PBEsol predicts that ordered Sc0.25In0.25Al0.5N (space group P4/mmm) has a unit-cell parameter a of 3.082 Å, a c of 8.711 Å, a calculated density of 5.414 g/cc and an average nearest-neighbor distance of 2.144 Å. HSE06@PBE gives a 2D sheet of Bi3SbS3Te3 (biaxially strained in plane by +2%) a calculated band gap of 1.1 eV. LDA predicts that triiron silicide (space group Pm-3m) has a net magnetization of 1.3 Bohr magnetons per atom. Experimentally, Fe3Si (D0_3, Fm-3m) has a saturation moment per atom of 1.27 μB (6.5 K, bulk, prepared at 800 C). LDA predicts that Ba2PbSnO6 (space group Fm-3m) (at 6 GPa) has a cell volume per atom of 14 Å^3/atom. PBEsol predicts that InGaAsSb (space group R3m) (+0.75% uniaxial strain along [11-20]) has a unit-cell parameter a of 4.313 Å, a c of 21.09 Å, a calculated density of 5.561 g/cc, an average nearest-neighbor distance of 2.548 Å, a shortest bond length from Sb to its first coordination sphere of 2.644 Å and a maximum first-shell Sb–neighbour separation r_max of 2.823 Å. PET-MAD-S 1.6+D3(BJ) (machine-learned potential) gives ordered BiSbS0.5Te2.5 (space group Pm) (ε_[100] = +4.5%, uniaxial) a cell volume per atom of 33 Å^3/atom. PBE gives ordered Al0.5InGa0.5O3 (space group R3) a C33 of 258.5 GPa, a C44 of 67.36 GPa, a Poisson's ratio (Hill) of 0.311, an aggregate compressional wave velocity V_P of 6.709 km s⁻¹, an isotropic aggregate V_S of 3.516 km s⁻¹ and a θ_D from the mean sound velocity of 520.8 K. PBE predicts that Sc5InN6 (space group P2/m) (ε_[010] = +2%, uniaxial) has a hole conductivity effective mass (directional harmonic mean) of 0.445 mₑ, an energy relative to the unstrained structure of 4.952 meV per atom and a uniaxial normal stress (compression negative) of 6.660 GPa. GFN1-xTB (tight binding) predicts that zinc-blende Si0.5Ge0.5 (space group F-43m) (ε_[111] = -1%, uniaxial) (remark: without LO-TO splitting) has a highest phonon wavenumber at q = 0 (without LO–TO splitting) of 340 cm-1. In experiments on Si0.5Ge0.5 (diamond-type random alloy, Fd-3m), the highest zone-centre phonon is 490 cm⁻¹ (film, 300 K, Raman scattering). PBE gives ordered Sc0.5In0.5N (space group Pmm2) (+1.5% equibiaxial strain in (001), other strain components zero) (remark: doubtful) a hole conductivity effective mass (directional harmonic mean) of 0.491 mₑ. EAM (force field) predicts that PdNi5 (space group P-6m2) has a Hill shear modulus of 61.18 GPa, a Young's modulus (Voigt–Reuss–Hill average) of 161.6 GPa, a C11 of 267.2 GPa, a C12 of 133.7 GPa, a C13 of 82.00 GPa and a C33 of 232.3 GPa. GFN1-xTB (tight binding) gives Ga4NPAs2 (space group Aem2) a cell volume per atom of 20 Å^3/atom. PBE gives Er4Co2P5 (space group P-3m1) a unit-cell parameter a of 3.849 Å and a c of 16.10 Å. PBEsol predicts that ordered Sn0.125Ge0.25Si0.625 (space group P3m1) (under an applied pressure of 2 GPa) has a cell volume per atom of 22 Å^3/atom. PET-OMat-S (machine-learned potential) predicts that PbHgS2 (space group P3m1) has a lowest optical-branch frequency at the BZ center (negative for an imaginary mode) of 15.96 cm-1. r2SCAN predicts that CGe4Si7 (space group Cm) has a cell volume per atom of 19 Å^3/atom.